DFT results

Ce$_{2}$FeGe$_{4}$ (Amm2) was studied in DFT-r2SCAN, where its magnetic moment per atom equals 0.29 Bohr magnetons per atom.
Within PET-OMAD-S+D3(BJ) (machine-learned potential), MgZn7O8 (Cm) (+0.8% biaxial strain in the (100) plane) is found to have an average volume per atom of 11.7 Å³/atom.
PdSn$_{3}$ (Pmmn) was studied in OFR2 (remark: doubtful: it includes the strain energy of another functional's geometry), where its formation enthalpy equals -0.15 eV atom⁻¹.
Hg$_{8}$SeTe$_{7}$ (Pmm2) ((001) biaxial strain, ε$_{∥}$ = +2.4%, ε$_{⊥}$ = 0) was studied in DFT-PBEsol, where its strain energy E$_{s}$ equals 10.21 meV per atom and its mean in-plane stress (negative in compression) equals 1.930 GPa.
Within rVV10, C10H14O4Pt (P-1) (at 1.5 GPa) is found to have an average volume per atom of 8.5 Å³/atom. As measured, C10H14O4Pt (P-1) at ambient pressure has a volume of 9.54 Å³/atom (200 K, diffraction).
Within rVV10, CBr$_{3}$F$_{3}$Ge (C2/m) (at the lattice parameters of CCl$_{3}$F$_{3}$Ge) is found to have an electron effective mass of 1.34 m_0.
Sc$_{2}$Fe$_{2}$CoAl (C2/m) was studied in DFT-PBEsol, where its shortest Co–neighbor distance in the first coordination shell equals 2.451 Å and its maximum first-shell Co–neighbour separation r$_{max}$ equals 2.469 Å.
Within DFT-PBEsol, beta-WB (Cmcm) (+2.4% biaxial strain in the (001) plane) is found to have a computed VBM–CBM gap of 0.00 eV. As measured, unstrained WB (β, orthorhombic Bf CrB-type, Cmcm) has a band gap of 0 eV (metallic, no gap).
Within DFT-PBEsol, BaTa$_{2}$S$_{6}$ (C2/m) (biaxial ε$_{∥}$ = -1%, (100) plane) is found to have a computed VBM–CBM gap of 1.08 eV.
Within DFT-PBEsol, AgMnTiS$_{4}$ (Imma) is found to have a density of states N(E) averaged over approximately E$_{F}$ ± 0.4 eV of 0.495 states/eV per atom, an arithmetic mean of the Voigt and Reuss shear moduli of 21.64 GPa, a VRH Young's modulus of 59.39 GPa, a max. atomic spin moment m$_{s}$ of 3.005 μB, a polycrystalline Poisson's ratio ν (Hill average) of 0.372 and a longitudinal sound velocity v$_{l}$ (polycrystalline) of 4.916 km s⁻¹.
LaPb2 (Cmmm) was studied in DFT-r2SCAN (remark: doubtful: it includes the strain energy of another functional's geometry), where its formation enthalpy equals -0.66 eV atom⁻¹. Experimentally, LaPb2 (phase not stated) has a formation enthalpy of -180.8 kJ/mol, or -0.6246 eV/atom (direct isoperibol calorimetry).
Within DFT-HSE06, SnCd$_{3}$S$_{4}$ (Pm) is found to have a computed direct gap E$_{g}$,dir of 2.216 eV and a median photon energy of the optical transitions of 5.964 eV.
AgCuAl$_{2}$S$_{4}$ (I$\bar{4}$2m) (biaxial ε$_{∥}$ = +0.5%, (001) plane) was studied in DFT-HSE06, where its electron effective mass equals 0.25 m_0.
Mg$_{7}$CuO$_{8}$ (P4/mmm) was studied in r²SCAN+rVV10, where its average volume per atom equals 9.2 Å³/atom.
Within DFT-HSE06, CGeSi$_{3}$ (Imm2) is found to have a computed VBM–CBM gap of 0.00 eV.
Ge$_{2}$BiSbSe$_{6}$ (Cm) was studied in PET-MAD-S 1.6 (machine-learned potential), where its arithmetic mean of the Voigt and Reuss shear moduli equals 15.87 GPa, its VRH Young's modulus equals 41.99 GPa, its polycrystalline Poisson's ratio ν (Hill average) equals 0.323, its longitudinal sound velocity v$_{l}$ (polycrystalline) equals 3.129 km s⁻¹, its transverse elastic wave velocity in the polycrystal equals 1.600 km s⁻¹ and its θ$_{D}$ from the mean sound velocity equals 181.4 K.